Computed values

1. orthorhombic TlI: r²SCAN average volume per atom 40.2 Å^3/atom; vs measured: volume 38.86 Å³/atom (diffraction)
2. fcc La [Fm-3m], +2% biaxial strain in the (001) plane: CHGNet 0.3.0 (machine-learned potential) average volume per atom 36.2 Å^3/atom; vs measured: unstrained La (Fm-3m): volume 37.30 Å³/atom (diffraction)
3. LiCu<sub>2</sub> [P6/mmm]: PBE+D3(BJ) average volume per atom 12.0 Å^3/atom
4. TiCu [P3m1]: GGA-PBEsol average volume per atom 14.1 Å^3/atom; vs measured: TiCu (P4/mmm): volume 14.08 Å³/atom (diffraction)
5. TiAlN<sub>2</sub> [P4/mmm]: r²SCAN average volume per atom 9.0 Å^3/atom
6. Nb3In [Pm-3n]: GGA-PBEsol average volume per atom 18.2 Å^3/atom; vs measured: volume 18.64 Å³/atom (diffraction)
7. RuRhAl2 [P4/mmm], 1 + 1 superlattice: r²SCAN average volume per atom 13.2 Å^3/atom
8. GaBP<sub>2</sub> [P3m1], +3% (0001) biaxial strain: MACE-MPA-0+D3(BJ) (machine-learned potential) average volume per atom 15.8 Å^3/atom
9. ordered Ga<sub>0.25</sub>Al<sub>0.75</sub>N [I-42m]: PBE+D3 average volume per atom 10.8 Å^3/atom
10. cubic CaF<sub>2</sub>, +1% (111) biaxial strain: PET-OMat-S (machine-learned potential) average volume per atom 14.1 Å^3/atom; vs measured: unstrained CaF2 (Fm-3m): volume 13.59 Å³/atom (diffraction)
11. rock-salt SrTe [Fm-3m], -1.2% (110) biaxial strain: GGA-PBEsol average volume per atom 35.5 Å^3/atom
12. Ti3Ru2Al [P4/mmm]: r²SCAN average volume per atom 14.9 Å^3/atom
13. CoCu<sub>2</sub>Al [P4/mmm]: GGA-PBEsol average volume per atom 11.4 Å^3/atom
14. cubic K2SiF6 [Fm-3m], at 6 GPa: LDA average volume per atom 11.3 Å^3/atom; vs measured: K2SiF6 (Fm-3m) at ambient pressure: volume 14.99 Å³/atom (diffraction)
15. cubic AlSb: LAK average volume per atom 30.8 Å^3/atom; vs measured: volume 28.86 Å³/atom (diffraction)
16. fcc Ag, +0.75% (001) biaxial strain: EAM (force field) average volume per atom 17.2 Å^3/atom; vs measured: unstrained Ag (Fm-3m): volume 17.06 Å³/atom (diffraction)